Q: What does DFT-PBE give for HfNbCrN3 in P3m1 (under uniaxial strain of +2% in the [0001] direction)?
A: The total magnetic moment per atom is 0.4 Bohr magnetons per atom.

Task: estimate the DFT-PBE result for CuZn5O6 in Cm (remark: doubtful).
Answer: total magnetic moment per atom 0.1 Bohr magnetons per atom

Q: What does DFT-PBE give for CoTl3 in P4_2/mnm?
A: The total magnetic moment per atom is 0.2 Bohr magnetons per atom.

Q: What does DFT (LDA) give for Li2TaOsO6 in R3?
A: The total magnetic moment per atom is 0.1 Bohr magnetons per atom.

Task: estimate the DFT-r2SCAN result for KLaNbRuO6 in F-43m (under uniaxial strain of +3% in the [111] direction).
Answer: total magnetic moment per atom 0.1 Bohr magnetons per atom

Task: estimate the DFT-PBE result for KVSe2 in R3m.
Answer: total magnetic moment per atom 0.5 Bohr magnetons per atom

Task: estimate the PW91 result for Fe3Co2Ni7 in P-4m2 ((001)-plane biaxial strain: +2.4%, cell clamped out of plane).
Answer: total magnetic moment per atom 1.4 Bohr magnetons per atom

Q: What does DFT-PBE give for ThCr2Si2-type LaCo2P2?
A: The total magnetic moment per atom is 0.2 Bohr magnetons per atom.
As measured, it has a net moment of 0.184 μB/atom (at 2 K, from Arrott plots of the magnetisation, on a single crystal).

Q: What does HSE03 give for CuCrO2 in C2/m (at 20 GPa)?
A: The total magnetic moment per atom is 0.0 Bohr magnetons per atom.

Q: What does PBE+U give for LuCr3B4O12 in R32?
A: The total magnetic moment per atom is 0.5 Bohr magnetons per atom.

Task: estimate the DFT-PBE result for MnS in Cmc2_1.
Answer: total magnetic moment per atom 0.0 Bohr magnetons per atom

Q: What does DFT-r2SCAN give for MoReTe4 in P-6m2?
A: The total magnetic moment per atom is 0.2 Bohr magnetons per atom.

Q: What does DFT-r2SCAN give for Li2NiTa2O7 in Cmcm?
A: The total magnetic moment per atom is 0.0 Bohr magnetons per atom.

Q: What does DFT (LDA) give for EuSrSe2 in P4/mmm?
A: The total magnetic moment per atom is 1.7 Bohr magnetons per atom.

Q: What does DFT (LDA) give for CrMn5GaGe in Amm2 ([001]–[010] shear strain: +5.4%) (remark: doubtful)?
A: The total magnetic moment per atom is 0.6 Bohr magnetons per atom.

Q: What does DFT-PBEsol give for Ti3Mn3InSb in Amm2 (remark: doubtful)?
A: The total magnetic moment per atom is 0.6 Bohr magnetons per atom.